With HSE12s, we obtain for tetragonal Zr2CuSn (P4/mmm) an electronic DOS in a window of about ±0.2 eV centered on the Fermi energy of 0.689 states/eV per atom, an average Fermi velocity of 3.671 10⁵ m/s, a G_VRH of 40.86 GPa, a modulus of elasticity (Hill average) of 109.0 GPa, a C11 of 143.7 GPa and a C12 of 79.87 GPa. With MS-B86bl, we obtain for monoclinic ZnCd2C3N6 (C2/m) a volume of 12.8 Å^3/atom. With LDA, we obtain for Tl2TeSeO6F2 (Pm) (remark: doubtful: it includes the strain energy of another functional's geometry) an energy of mixing ΔE_mix (reference states: TlSeO3F and TlTeO3F, both in space group P21/m) of -0.534 meV atom⁻¹. Calculations on tetragonal CoNi3Te4O4 (I4mm) with PBEsol yield a ρ_calc of 6.413 g cm⁻³, an average nearest-neighbor distance of 2.089 angstrom, an a of 5.235 angstrom, a c-axis length of 15.29 angstrom, an average nearest-neighbor distance around Ni (CN = 4) of 1.924 angstrom and an average nearest-neighbor distance around Co (CN = 4) of 1.874 angstrom. With PET-OMat-S (machine-learned potential), we obtain for BaSr2CaO4 (Cmmm) (-2.4% biaxial strain in the (001) plane) a volume of 17.2 Å^3/atom. Calculations on In3Ga2Al2As7 (I-4m2) with PBEsol (remark: doubtful: the gap is so narrow that the bands may be inverted) yield an average electron effective mass of 0.03 m_e. With r2SCAN, we obtain for tetragonal MgCdGe2As4 (I-4) (+2% strain applied along the [100] axis) a lowest zone-center optical phonon frequency (negative if imaginary) of 59.21 cm^-1. Calculations on tetragonal zircon BiVO4 (I4_1/amd) with vdW-DF2 (remark: doubtful: it includes the strain energy of another functional's geometry) yield a formation enthalpy of -2.29 eV atom⁻¹. Calculations on trigonal SiGeS2Se2 (P-3m1) with rVV10 yield an a of 3.494 angstrom, a c-axis length of 12.10 angstrom, a ρ_calc of 4.191 g cm⁻³ and an average nearest-neighbor distance of 2.483 angstrom. With r²SCAN+SOC, we obtain for Ca2Ta2O7 (Fd-3m) (-1.5% uniaxial strain along [111]) a volume of 12.8 Å^3/atom. Experimentally, unstrained Ca2Ta2O7 (Fd-3m) has a volume of 12.67 Å³/atom (diffraction). With WC, we obtain for hexagonal ScCo3B2 (P6/mmm) (+3% strain applied along the [11-20] axis) a theoretical band gap Eg of 0.00 eV. With r2SCAN, we obtain for tetragonal Tl2BiOF5 (I4mm) (same cell size and shape as Cs2BiOF5) a theoretical Eg^dir of 2.538 eV.